Measurements on MnSeO4 (Pnma) find a volume of 13.39 Å³/atom (diffraction).
Task: estimate the MACE-MPA-0 (machine-learned potential) result for MnSeO4 [Cmcm] (remark: not the ground state).
Answer: volume 14.2 Å3/atom

Q: What does AM05 give for Sb2SiO5 [Cmc2_1]?
A: The volume is 13.5 Å3/atom.

Q: What does r²SCAN give for NbTa2MoC4 [Pmm2] (P = 5 GPa)?
A: The volume is 11.1 Å3/atom.

Task: estimate the GGA-PBE result for Al2PAs [P-4m2] (-1.2% biaxial strain in the (001) plane).
Answer: volume 21.9 Å3/atom

Q: What does GGA-PBE give for AlCuAg2 [Pmm2]?
A: The volume is 15.7 Å3/atom.

Task: estimate the MACE-MPA-0 (machine-learned potential) result for Co2PtCu4 [R3m] (-2.4% biaxial strain in the (0001) plane).
Answer: volume 12.1 Å3/atom

Task: estimate the SevenNet-0 (machine-learned potential) result for ordered SnS1.25Se0.75 [Cm].
Answer: volume 25.9 Å3/atom

Task: estimate the vdW-DF result for Ir3RhO8 [Cmmm] (under biaxial strain of -1% in the (001) plane).
Answer: volume 11.0 Å3/atom

Task: estimate the GGA-PBE result for filled skutterudite Fe4BaSb12.
Answer: volume 23.2 Å3/atom

Q: What does rev-vdW-DF2 give for Ti3SiGe4 [P-43m]?
A: The volume is 24.6 Å3/atom.

Task: estimate the PET-OMAD-S (machine-learned potential) result for Al8CuRuMo2 [Pmm2] (under biaxial strain of -2% in the (001) plane).
Answer: volume 17.0 Å3/atom

Q: What does PET-OMat-S (machine-learned potential) give for ZrMoTi2O8 [C222]?
A: The volume is 12.9 Å3/atom.

Q: What does GGA-PBE give for TiCoNiAl [P4mm]?
A: The volume is 12.8 Å3/atom.

Q: What does GGA-PBE give for ordered Ta0.5Nb0.5Co2 [F-43m] (ε_[001] = -1.6%, uniaxial)?
A: The volume is 12.6 Å3/atom.

Task: estimate the SevenNet-l3i5 (machine-learned potential) result for CdCoO2 [Pmmm] (at 4.5 GPa).
Answer: volume 11.7 Å3/atom

Q: What does PET-OMat-S (machine-learned potential) give for NbTiSi4 [C2/m]?
A: The volume is 14.8 Å3/atom.

Measurements on Lu (P63/mmc) find a volume of 29.50 Å³/atom (diffraction).
Task: estimate the GGA-PBE result for hcp Lu.
Answer: volume 29.2 Å3/atom

Experiment gives unstrained BaFCl (P4/nmm) a volume of 23.25 Å³/atom (diffraction).
Task: estimate the PET-OMat-S (machine-learned potential) result for BaFCl [P4/nmm] (-1% biaxial strain in the (100) plane).
Answer: volume 24.0 Å3/atom

Task: estimate the LDA result for ScGaLu2S6 [P-6m2].
Answer: volume 21.7 Å3/atom

Task: estimate the PET-MAD-S 1.6 (machine-learned potential) result for Ga7P4As3 [R3] (under biaxial strain of -0.5% in the (0001) plane).
Answer: volume 21.1 Å3/atom

When Mo (Im-3m) is measured, the volume is 15.58 Å³/atom (diffraction).
Task: estimate the optB88-vdW result for hcp Mo.
Answer: volume 16.1 Å3/atom

Q: What does MACE-MPA-0 (machine-learned potential) give for TiSi5N8 [I-4]?
A: The volume is 10.3 Å3/atom.

Q: What does PET-OMat-S (machine-learned potential) give for Pt5Hf [F-43m] (P = 10 GPa)?
A: The volume is 16.2 Å3/atom.

Q: What does r²SCAN give for Co2Pt3Si10 [I4/mmm] (-2.4% biaxial strain in the (001) plane)?
A: The volume is 14.2 Å3/atom.